Computed values

We ran HSE06 on Ag₂Cu₂TeO₆ [No. 12] (remark: not the ground state) and found that its largest single-site spin moment (m_max) is 0.758 μB.
When PbCo₂F₆ [No. 162] is calculated with LDA, the largest single-site spin moment (m_max) is 2.595 μB.
We ran MVS on Hf3RhCo2 [P4/mmm] (remark: doubtful) and found that its largest single-site spin moment (m_max) is 1.447 μB.
We ran r²SCAN on BaGd₂PdO₅ [No. 127] and found that its largest single-site spin moment (m_max) is 6.907 μB.
We ran HSE06 on Cs₂NiBr₅(100) surface [No. 107] (film thickness 7.5 Å) and found that its largest single-site spin moment (m_max) is 1.130 μB.
When cobalt dicyanamide [No. 136] is calculated with LDA+U, the largest single-site spin moment (m_max) is 2.536 μB. In experiments on CoC4N6 (Pnnm), the ordered moment is 2.67 μB (for Co, neutron powder diffraction).
We ran r²SCAN on a neutral iridium vacancy defect (VIr) in YIrZn₄ [No. 216] (simulation box of 24 atoms) and found that its largest single-site spin moment (m_max) is 0.054 μB.
We ran HSE06 on CaMnF₆(010) surface [No. 12] (film thickness 5.7 Å) (remark: doubtful: the result may have an error that comes from the set-up or the analysis) and found that its largest single-site spin moment (m_max) is 2.572 μB.
We ran LDA+U on Ta₂VO₆ [No. 12] and found that its largest single-site spin moment (m_max) is 2.674 μB.
We ran HSE06 on Ba₅V₅O₁₄ [No. 164] (remark: doubtful) and found that its largest single-site spin moment (m_max) is 2.242 μB.
We ran PBEsol on Sr₂NiTeO₆ [No. 87] (remark: not the ground state) and found that its largest single-site spin moment (m_max) is 1.539 μB.
We ran r²SCAN on AgCuF₆ [No. 149] and found that its largest single-site spin moment (m_max) is 1.058 μB.
We ran HISS on MnZnFe₄O₈ [No. 216] and found that its largest single-site spin moment (m_max) is 4.111 μB.
When Cu₂FeAlO₄ [No. 164] is calculated with r²SCAN, the largest single-site spin moment (m_max) is 4.003 μB.
When Cu₃O₂F₂(010) surface [No. 14] (film thickness 9.0 Å) is calculated with HSE06 (remark: doubtful: two programs disagree under PBEsol), the largest single-site spin moment (m_max) is 0.776 μB.
When Sr₂MgRhO₆(100) surface [No. 87] (film thickness 8.3 Å) is calculated with HSE06 (remark: not the ground state), the largest single-site spin moment (m_max) is 1.121 μB.